Calculated properties

Formula, Space group, System, Theory, Remark, Result, experimental value
LaPt2Zn3, P6/mmm, -, PBEsol, -, mean density of states in a window of roughly ±0.2 eV centred on EF 0.444 states/eV per atom; isotropic shear modulus μ (Hill approximation) 47.22 GPa; E_Hill 126.1 GPa; elastic stiffness coefficient c11 179.0 GPa; elastic stiffness coefficient c12 81.09 GPa; elastic stiffness coefficient c13 105.9 GPa, -
monoclinic Na2Cu2ZrTe4, C2/m, -, r²SCAN, -, ΔEf -0.78 eV atom⁻¹, -
tetragonal Mo3Ru, P4/mmm, -, HSE06, -, mean density of states in a window of roughly ±0.2 eV centred on EF 0.974 states/eV per atom; avg. Fermi velocity vF 4.052 10⁵ m/s, -
monoclinic Se2S, C2, -, HSE06+D3, without LO-TO splitting, highest-frequency Γ mode without LO–TO splitting 373 1/cm, -
cubic VCu2Al, Fm-3m, -, PBEsol+DMFT, -, largest long-lived d-shell local moment in the paramagnetic state 1.791 μB; instantaneous d-shell moment (maximum over sites) 2.549 μB; quasiparticle mass renormalization 2.985, -
orthorhombic Au6AgPd, Cmmm, -, r²SCAN, -, lowest Γ-point phonon frequency excluding acoustic modes (imaginary reported as negative) 57.17 1/cm, -
orthorhombic Ba2Zn4Al2SiGe, Amm2, -1.5% uniaxial strain along [001], PBEsol, -, volume per atom 20.9 A^3/atom, -
monoclinic HfZrS3Te, Cm, +1.5% biaxial strain in the (100) plane, HSE06+D3(BJ), -, computed band gap 0.54 eV, -
trigonal CaLaZnCu, P3m1, -, HSE06, -, volume per atom 27.1 A^3/atom, -
tetragonal FeBe3, P4/mmm, +1.6% uniaxial strain along [110], r²SCAN, not the ground state, computed band gap 0.00 eV, -
In2Al2PSb3, P-4m2, -, LDA, -, ΔEf -0.13 eV atom⁻¹, -
Sc4Au3In, R-3m, -, HSE06, without LO-TO splitting, highest-frequency Γ mode without LO–TO splitting 222 1/cm, -
orthorhombic Al4CO4, Cmc21, "+1% biaxial strain in the (001) plane, other dimensions held", PBEsol, -, lowest Γ-point phonon frequency excluding acoustic modes (imaginary reported as negative) 152.9 1/cm; average high-frequency dielectric constant 3.373; isotropically averaged refractive index n(λ → ∞) 1.837, "unstrained Al4CO4 (orthorhombic): refractive index 1.985 (at 589 nm, least principal value)"
orthorhombic ScZr3, Pmm2, on the lattice of YZr3, LDA, -, computed band gap 0.00 eV, -
hexagonal NaH, P63/mmc, -, r2SCAN+D4, -, average high-frequency dielectric constant 2.887; isotropically averaged refractive index n(λ → ∞) 1.699; birefringence (ne − no) -0.021, "NaH (Fm-3m): refractive index 1.47 (at 589 nm, 298 K)"
monoclinic Ba2Bi2O2TeS2, C2/m, -, SevenNet-0 (machine-learned potential), -, ΔEf -1.45 eV atom⁻¹, -
trigonal B3PAsSb, P3m1, -, PBEsol+D3(BJ), -, electron band mass 0.30 mₑ, -
monoclinic TiSn3Se8, P2/m, +3.6% uniaxial strain along [100], r²SCAN, -, mean density of states in a window of roughly ±0.4 eV centred on EF 0.228 states/eV per atom, -
tetragonal CuHg2BS4, I-4, -, r²SCAN, -, lowest Γ-point phonon frequency excluding acoustic modes (imaginary reported as negative) 34.89 1/cm, -
triclinic LiSn2Br5, P1, -, GW (G0W0 from r2SCAN), -, computed min. direct gap 3.186 eV, -
orthorhombic Zr2RuSi2, Immm, -, LDA, -, mean density of states in a window of roughly ±0.2 eV centred on EF 0.583 states/eV per atom, -
rhombohedral Ge5S2Se2Te, R3m, -, PET-OMat-S (machine-learned potential), without LO-TO splitting, highest-frequency Γ mode without LO–TO splitting 251 1/cm, -
tetragonal LaYO2F2, P4mm, -, r2SCANh, -, computed band gap 5.59 eV, -
hexagonal Hf4ZnSnO2, P-6m2, -, r²SCAN, doubtful: it relaxed to a cell whose proportions differ from the given one's by over 8%, ΔEf -1.25 eV atom⁻¹, -
palmierite-type Sr3V2O8, -, "+3% biaxial strain in the (10-10) plane, other dimensions held", LC-ωPBE, -, computed min. direct gap 10.97 eV, "unstrained Sr3V2O8 (R-3m): band gap 3.45 eV (powder, 295 K, UV-visible diffuse reflectance)"
post-perovskite MgGeO3, Cmcm, -, CHGNet 0.3.0 (machine-learned potential), -, volume per atom 9.5 A^3/atom, "MgGeO3 (C2/c): volume 10.88 Å³/atom (293 K, diffraction)"
tetragonal Mn2CoZn, P4mm, -, HSEsol, -, magnetization M 2.48 μ_B/atom, -
rhombohedral BaTa2As2O11, R-3m, -, r2SCAN+D3(BJ), -, ΔEf -2.45 eV atom⁻¹, -
LaAg2GeSi, I4mm, -1.2% biaxial strain in the (001) plane, r²SCAN, -, lowest Γ-point phonon frequency excluding acoustic modes (imaginary reported as negative) 86.06 1/cm, -
cubic Mg2Sc6NO, Fm-3m, -, AM05, -, computed band gap 0.00 eV, -
orthorhombic Ta3Ge2Si4, C222, -, rev-vdW-DF2, -, mean density of states in a window of roughly ±0.2 eV centred on EF 0.358 states/eV per atom, -
ZrTiBr8, P2, -, r2SCAN+D3(BJ), -, lowest Γ-point phonon frequency excluding acoustic modes (imaginary reported as negative) 32.17 1/cm, -